When tetragonal LuZrReZn (P4mm, No. 99) is calculated with r2SCAN+rVV10, the cell volume per atom is 18.9 Å³ per atom.

We ran PBEsol on rhombohedral Sc2Ti2NbC2N3 (R-3m, No. 166) and found that its cell volume per atom is 10.4 Å³ per atom.

When orthorhombic SrCaSn (Pnma, No. 62) is calculated with r2SCAN, the cell volume per atom is 35.0 Å³ per atom. Measurements on it find a volume of 35.12 Å³/atom (diffraction).

When trigonal ZrNb3C4 (P-3m1, No. 164) is calculated with r2SCAN, the cell volume per atom is 11.6 Å³ per atom.

When VO2F (Pnma) is calculated with r2SCAN+rVV10, the cell volume per atom is 11.8 Å³ per atom.

We ran r2SCAN+rVV10 on TaO2F (Cc) and found that its cell volume per atom is 13.8 Å³ per atom.

We ran r2SCAN on La3NS3 (Pnma) and found that its cell volume per atom is 24.3 Å³ per atom.

When rhombohedral NaNbN2 (R-3m, No. 166) is calculated with r2SCAN, the cell volume per atom is 12.0 Å³ per atom.

We ran r2SCAN+rVV10 on LiSr2CuH6 (Fm-3m) and found that its cell volume per atom is 10.6 Å³ per atom.

When orthorhombic BaNb6O16 (Amm2, No. 38) is calculated with r2SCAN, the cell volume per atom is 13.2 Å³ per atom.

We ran r2SCAN on cubic Zr3Cu4Zn (Im-3m, No. 229) and found that its cell volume per atom is 16.4 Å³ per atom.

We ran r2SCAN on tetragonal NaPt2In (I4/mmm, No. 139) and found that its cell volume per atom is 16.9 Å³ per atom.

We ran r2SCAN+rVV10 on K2MgSnI6 (R3) and found that its cell volume per atom is 40.6 Å³ per atom.

We ran r2SCAN+rVV10 on HgIBr (Cmc21) and found that its cell volume per atom is 35.5 Å³ per atom.

We ran PBEsol on Mg2Ge (P63/mmc) and found that its cell volume per atom is 19.2 Å³ per atom.

When triclinic IrReAs2Te2 (P-1, No. 2) is calculated with r2SCAN+rVV10, the cell volume per atom is 20.2 Å³ per atom.

We ran r2SCAN+rVV10 on trigonal PdTe3Se2 (P-3m1, No. 164) and found that its cell volume per atom is 25.7 Å³ per atom.

When hexagonal Hf2B2H (P-6m2, No. 187) is calculated with rev-vdW-DF2, the cell volume per atom is 10.9 Å³ per atom.

We ran PBE on Zr2InC MAX phase (P63/mmc) and found that its cell volume per atom is 18.5 Å³ per atom.

When tetragonal calcium silicon nitride (I-42d, No. 122) is calculated with r2SCAN, the cell volume per atom is 12.0 Å³ per atom. When CaSiN2 (Pbca) is measured, the volume is 12.11 Å³/atom (150 K, diffraction).

When triclinic Hg2MoO4·H2O (P1, No. 1) is calculated with r2SCAN+rVV10, the cell volume per atom is 14.5 Å³ per atom.

We ran r2SCAN on tetragonal Y2ZnGe2 (P4/mbm, No. 127) and found that its cell volume per atom is 21.2 Å³ per atom.

We ran r2SCAN on tetragonal CaMg2Au4 (I4/mmm, No. 139) and found that its cell volume per atom is 19.6 Å³ per atom.

When Ta3O7F (Cmm2) is calculated with r2SCAN+rVV10, the cell volume per atom is 12.0 Å³ per atom.